tetragonal Sr3Zr2O7 in I4/mmm by the RPA on formation and cohesion (on r²SCAN's orbitals) (remark: from hcp Zr) => RPA-calculated E_form -3.45 eV per atom
TiV2C in P4/nmm by r²SCAN => max. atomic moment 0.98 Bohr magnetons, magnetization 0.00 T, modulus of the electron spin polarization P(E_F) 0.00 %, min(E_non-FM) − E_FM -63 meV per magnetic atom
xifengite (Fe5Si3) by PBEsol+DMFT at 600 K with a fixed double counting => magnetic-ion share of the DMFT DOS at the gap edge where that share is smaller (0 if gapless or if a wide band sets the gap) 0.00 %, average long-lived magnetic moment of the Fe atoms from DMFT 0.98 Bohr magnetons
tetragonal Ta2CN in I4_1/amd, (101) slab by r²SCAN => γ_surf 1.9 J/m²
cubic Ti3CoN in Pm-3m by r²SCAN => magnetic moment per atom 0.0 Bohr magnetons per atom
triclinic ZnGeF4 in P-1 by r²SCAN => mass per unit volume 4.23 g/cm³, energy above the lowest-energy combination of other phases 35 meV/atom, cohesive energy 3.86 eV per atom
trigonal PdVSe4 in P-3m1, double counting: fixed, bands: r2scan, kelvin: 600 by r²SCAN+DMFT at 600 K with a fixed double counting => magnetic-ion share of the DMFT DOS at the gap edge where that share is smaller (0 if gapless or if a wide band sets the gap) 0.00 %
triclinic CuMgV2O6 in P-1 by r²SCAN+U (remark: the magnetic order is undecided) => max. atomic moment 0.79 Bohr magnetons, magnetization 0.11 T, min(E_non-FM) − E_FM 0.0 meV per magnetic atom
rhombohedral Ti2(CN2)3 in R-3c, double counting: fixed, bands: r2scan, kelvin: 600 by r²SCAN+DMFT at 600 K with a fixed double counting, paramagnetic => DMFT-calculated electronic gap of the paramagnet 0.0 eV, largest long-lived local moment along one axis in paramagnetic DMFT 0.67 Bohr magnetons, largest instantaneous local magnetic moment along one axis from DMFT 1.43 Bohr magnetons
monoclinic Fr3NaPt2BiSb3 in Pm, (101) slab by r²SCAN+rVV10 (remark: may be polar) => γ_surf 0.3 J/m²
monoclinic Ba3Sb2P4 in Cc by r²SCAN => magnetic moment per atom 0.0 Bohr magnetons per atom
hcp Co in P63/mmc, (10-10) surface by r²SCAN => E_vac − E_F 4.7 eV; vs expt.: Co (P63/mmc): work function = 5 eV (UPS)
monoclinic PtAlCrSe4 in P2/m by PET-OMat, harmonic, on a structure that the potential relaxed and DFT didn't => frequency of the softest zone-centre optic mode with a machine-learning interatomic potential (negative when imaginary) -4 1/cm, maximum phonon frequency at Γ from a machine-learned interatomic potential (no NAC) 384 1/cm, minimum phonon frequency over cell-doubling q-points with a machine-learned interatomic potential (negative values denote imaginary frequencies) -5 1/cm, highest phonon frequency from a machine-learned interatomic potential 399 1/cm
tetragonal TaTcO4 in I4_1md, (100) slab by r²SCAN => E_vac − E_F 4.7 eV
monoclinic La2MoO6 in Pm, NM calculation by r²SCAN => theoretical minimum direct energy gap 1.01 eV; vs expt.: La2MoO6 (I-42m): band gap = 3.65 eV (powder, absorption edge from reflection spectrum)
(H3O)LiSO4 in Pna21 by HSE06 => theoretical minimum direct energy gap 7.69 eV
orthorhombic manganese phosphide in Pnma by PBEsol => mass per unit volume 6.41 g/cm³, energy above the lowest-energy combination of other phases -97 meV/atom, density of states at the Fermi level 0.86 per eV per atom; vs expt.: density = 5.776 g/cm³ (X-ray)
tetragonal MnGeO4 in I4_1md by r²SCAN+U => energy of the lowest non-altermagnetic order relative to the lowest altermagnetic order -2.7 meV per magnetic atom
Y4Co5Ru in C2, double counting: fixed, bands: r2scan, kelvin: 600 by r²SCAN+DMFT at 600 K with a fixed double counting => magnetic-ion share of the DMFT DOS at the gap edge where that share is smaller (0 if gapless or if a wide band sets the gap) 0.00 %
tetragonal BaCdOS in I-4m2, (001) slab by r²SCAN => γ_surf 0.7 J/m²
LaNbV2Se5 in P1 by r²SCAN+rVV10 => volume 22 Å³ per atom
Hf3Mn2RuO in F-43m by r²SCAN => formation energy per atom -1.1 eV per atom
Ni3GeO5 in P-1 by r²SCAN+U => mass per unit volume 6.16 g/cm³, energy above the lowest-energy combination of other phases 42 meV/atom
rhombohedral Zr4Ta2Mn7 in R-3m by r²SCAN => formation energy per atom -0.1 eV per atom
cubic W7Ge in Im-3m by r²SCAN => volume 16 Å³ per atom
InBi in Pnnm by PBEsol => theoretical energy band gap 0.0 eV
tetragonal Ba3MgTe4 in P-42_1c by r²SCAN => formation energy per atom -1.7 eV per atom
orthorhombic Mn4N3 in Cmmm by r²SCAN => mass per unit volume 6.14 g/cm³, energy above the lowest-energy combination of other phases 29 meV/atom, cohesive energy 4.45 eV per atom, density of states at the Fermi level 0.32 per eV per atom
tetragonal Mn4CuAl4Ge in P4/m, (120) slab by r²SCAN => γ_surf 1.4 J/m²
cubic TiTa3N4 in Pm-3m by r²SCAN => bulk modulus B 342 GPa
Hf3S5 in P-1 by r²SCAN+rVV10 => mass per unit volume 7.01 g/cm³, energy above the lowest-energy combination of other phases -3 meV/atom, cohesive energy 6.23 eV per atom, density of states at the Fermi level 0.26 per eV per atom
rhombohedral Ti2Mn3Co in R-3m by r²SCAN => max. atomic moment 3.03 Bohr magnetons, magnetization 1.01 T, modulus of the electron spin polarization P(E_F) 30 %